Calculated properties

compound	symmetry	system	theory	remark	result	observed
6H-ZnS	P63mc	-3% uniaxial strain along [11-20]	hybrid DFT (HSE06)	doubtful: the cell may not be fully relaxed	calculated E_g (direct) 3.217 eV; E_strained − E_unstrained 6.128 meV atom⁻¹; axial stress under uniaxial loading (tensile positive) -3.721 GPa	unstrained ZnS (6H, P63mc): band gap 3.84 eV
MgMoN2	P63mc	-	hybrid DFT (HSE06)	-	calculated E_g (direct) 2.108 eV; median optical transition energy 5.155 eV	-
niobium dioxide	C2/m	-	hybrid DFT (HSE06)	doubtful	calculated E_g (direct) 0.841 eV	-
NaBaLaBr6 (sodium barium lanthanum bromide)	P3	-	B3LYP	-	calculated E_g (direct) 5.228 eV	-
InN	P42/mnm	-	hybrid DFT (HSE06)	-	calculated E_g (direct) 0.821 eV; m_h* (harmonic average over directions) 0.221 m0	InN (P63mc): band gap 0.7 eV (approximate)
Pb3STeSe	C2/m	(100) in-plane biaxial strain of +2.4%, no out-of-plane cell relaxation	MVS	-	calculated E_g (direct) 0.911 eV	-
BaCa3S4 (barium calcium sulfide)	Cmmm	-	hybrid DFT (HSE06)	-	calculated E_g (direct) 3.239 eV	-
GaAl2As3 (gallium aluminum arsenide)	P3m1	-	hybrid DFT (HSE06)	-	calculated E_g (direct) 1.905 eV	-
thiourea (CH4N2S)	Pnma	-	HSE06+D3	-	calculated E_g (direct) 4.639 eV	-
Al5In2P5Sb2	R3m	using the In2Al5P5As2 cell parameters	hybrid DFT (HSE06)	-	calculated E_g (direct) 1.195 eV	-
lanthanum gallate	Pm-3m	-	rSCAN	-	calculated E_g (direct) 4.089 eV	LaGaO3 (Pnma): band gap 4.4 eV
TiCs2F2I4	C2/m	using the Cs2TiF2Br4 cell parameters	HSEsol	-	calculated E_g (direct) 1.418 eV; median optical transition energy 6.840 eV	-
BeK4AsP	R3m	-	r2SCANh	-	calculated E_g (direct) 1.868 eV	-
RbKZrCl6 (rubidium potassium zirconium chloride)	I-4	-	RS-DDH+SOC	-	calculated E_g (direct) 6.544 eV	-
cadmium gallium telluride	P-42m	-	DFT (PBEsol)	-	calculated E_g (direct) 0.642 eV	-
Ag5K7Sb4O16	P2	-	DD-RSH-CAM	-	calculated E_g (direct) 4.136 eV	-
C4H6I2N2Zn	Cmcm	at 1 GPa	sX-LDA	-	calculated E_g (direct) 4.606 eV	-
lanthanum aluminate	Pm-3m	using the LaFeO3 cell parameters	SCAN	-	calculated E_g (direct) 4.048 eV	unstrained LaAlO3 (R-3c): band gap 5.6 eV (single crystal, optical measurement)
cesium tellurium bromide	Fm-3m	using the Cs2TeI6 cell parameters	DD-r2SCANH	-	calculated E_g (direct) 4.461 eV	-
Rb2SeBr6	Fm-3m	using the Rb2SeCl6 cell parameters	hybrid DFT (HSE06)	-	calculated E_g (direct) 2.688 eV; m_h* (harmonic average over directions) 1.284 m0; isotropic shear modulus μ (Hill approximation) 12.04 GPa; isotropic Young's modulus in the Voigt–Reuss–Hill (VRH) scheme 31.53 GPa; elastic stiffness coefficient c11 38.09 GPa; elastic stiffness coefficient c12 22.20 GPa	-
PdSeBr	C2/m	-	CAM-B3LYP	-	calculated E_g (direct) 5.091 eV	-
Rb4K8SbAsBi2	Imm2	pressure: 4 GPa	mTASK	-	calculated E_g (direct) 3.395 eV	-
Al2TeSe	P3m1	-	r2SCAN+D3(BJ)	-	calculated E_g (direct) 1.895 eV	-
Cs3TeO4F	I4/mcm	-	HSE12s	-	calculated E_g (direct) 5.360 eV	-